Computed values

C17H15NO4 (P1), +2% biaxial strain in the (001) plane, other dimensions held / rVV10 (remark: doubtful) / me*: 4.99 m0
SrZrTeO6 (P312, No. 149) / PBEsol / polycrystalline transverse sound velocity: 2.892 km/s / Debye temperature from elastic constants: 391.8 K
TiSHCl (R3m) / DSH / calculated energy gap: 2.4 eV
Sn3Te4 (C2/m) / MACE-MPA-0 (machine-learned potential) (remark: doubtful; without LO-TO splitting) / highest optical phonon frequency at Γ: 135 cm⁻¹
C18H12N4 (P-1, No. 2), P = 1.5 GPa / PBEsol+D3(BJ) (remark: doubtful) / hole effective mass (harmonic mean over directions): 0.662 m0
MgCu2ZnO4 (Pmm2, No. 25), 33% unlike-species pairs, Pmm2 ordering / PBEsol / atomic volume: 11 Å^3/atom
ordered Ga0.2Al0.8N (Imm2, No. 44) / HSE06 / calculated minimum direct band gap: 4.426 eV
Mg3CdZn3O7 (R3m, No. 160), +2.4% equibiaxial strain in (0001) / r²SCAN / hole effective mass (harmonic mean over directions): 0.786 m0 / total energy per atom referenced to zero strain: 10.05 meV per atom / average of the two in-plane principal stresses (tension taken as positive): 5.380 GPa
NiVO4 (C2/m, No. 12), [010] axis strained by +3%, remaining dimensions unchanged / r²SCAN / DOS near EF (about ±0.4 eV): 0.198 states/eV per atom / spin polarisation near the Fermi level: 90.61 % / largest local magnetic moment (spin contribution): 0.944 μB / total energy per atom referenced to zero strain: 9.206 meV per atom / longitudinal stress in uniaxial tension (+) or compression (−): 8.655 GPa
Ga2Al2NP3 (P3m1, No. 156), -1.5% [0001] uniaxial strain / B3PW91 / calculated minimum direct band gap: 1.451 eV
TaPd6Al (P4/mmm, No. 123) / PBEsol / formation energy per atom: -0.6 eV atom⁻¹
K2MgCoH6 (P-3m1, No. 164), P = 10 GPa / r²SCAN / calculated energy gap: 0.0 eV
SiO2 (P212121, No. 19), -0.5% equibiaxial strain in (001) / Tersoff (force field) / atomic volume: 15 Å^3/atom; vs lab value: unstrained SiO2 (P212121): volume 15.57 Å³/atom (diffraction)
C6H2F4O2 (P21/c), +2% biaxial strain in the (010) plane / rVV10 (remark: without LO-TO splitting) / highest optical phonon frequency at Γ: 3300 cm⁻¹
AgAuCl4 (C2/m, No. 12) / GW (G₀W₀@PBE) / calculated energy gap: 2.6 eV
PbNiC2O6 (R-3m, No. 166), P = 7.5 GPa / LAK / net magnetization: 0.2 μ_B/atom
Sb2Se5 (C2/m, No. 12) / LDA (remark: doubtful: it includes the strain energy of another functional's geometry) / formation energy per atom: -0.1 eV atom⁻¹
Sr2FeNbO6 (C2/m, No. 12), +1.2% [010] uniaxial strain / HSE06 (remark: not the ground state) / calculated energy gap: 2.7 eV; vs lab value: unstrained Sr2FeNbO6 (cubic double perovskite, Fm-3m): band gap 2.06 eV
Ti3S3Se2Te (P3m1, No. 156) / HSE03 / calculated energy gap: 0.0 eV
Cr3Ge (Fm-3m, No. 225), +1% equibiaxial strain in (111) / HSE06 / DOS near EF (about ±0.2 eV): 0.419 states/eV per atom / spin polarisation near the Fermi level: -94.50 % / largest local magnetic moment (spin contribution): 3.217 μB
NbW5Mo (Fmm2), +1.5% biaxial strain in the (001) plane / r²SCAN / DOS near EF (about ±0.2 eV): 0.399 states/eV per atom / total energy per atom referenced to zero strain: 10.74 meV per atom / average of the two in-plane principal stresses (tension taken as positive): 6.941 GPa
YSc2Pd3 (P4/mmm, No. 123), -1.6% equibiaxial strain in (001) / r²SCAN / out-of-plane strain normal to (001): 1.430 %
KCO2H (Cmcm, No. 63), +1% equibiaxial strain in (100) / PET-OMat-S (machine-learned potential) / atomic volume: 15 Å^3/atom
β-HgS, [110] axis strained by +3.6%, remaining dimensions unchanged / ωB97X / calculated energy gap: 4.4 eV; vs lab value: HgS (F-43m): optical gap 0.54 eV (film, absorption edge from transmission and reflection)
VPt3Se6Te2 (P3m1, No. 156), -1% [11-20] uniaxial strain / rev-vdW-DF2 / atomic volume: 22 Å^3/atom
Bi2Ge2O7 (Fd-3m, No. 227) / HSE06 / calculated energy gap: 3.8 eV
Nb2Rh (Fmmm) / HSE06 / formation energy per atom: -0.3 eV atom⁻¹
Li2InBiBr6 (R-3, No. 148) / TM / me*: 0.61 m0
MnPt2Sb (I4/mmm), on the lattice of MnRh2Sb / optB86b-vdW+SOC / calculated energy gap: 0.0 eV
ordered Cs1.5Na1.5As (P3m1, No. 156) / HSE06 / density: 3.220 g/cm^3 / average nearest-neighbor distance: 3.245 Å / unit cell dimension a: 5.220 Å / mean first-shell distance ⟨R⟩ for the As site: 3.326 Å
HfZr2C2 (P3m1, No. 156) / MS1 / DOS near EF (about ±0.2 eV): 0.234 states/eV per atom
C7H6ClNO2 (P-1, No. 2), P = 1.5 GPa / r²SCAN (remark: doubtful) / me*: 4.41 m0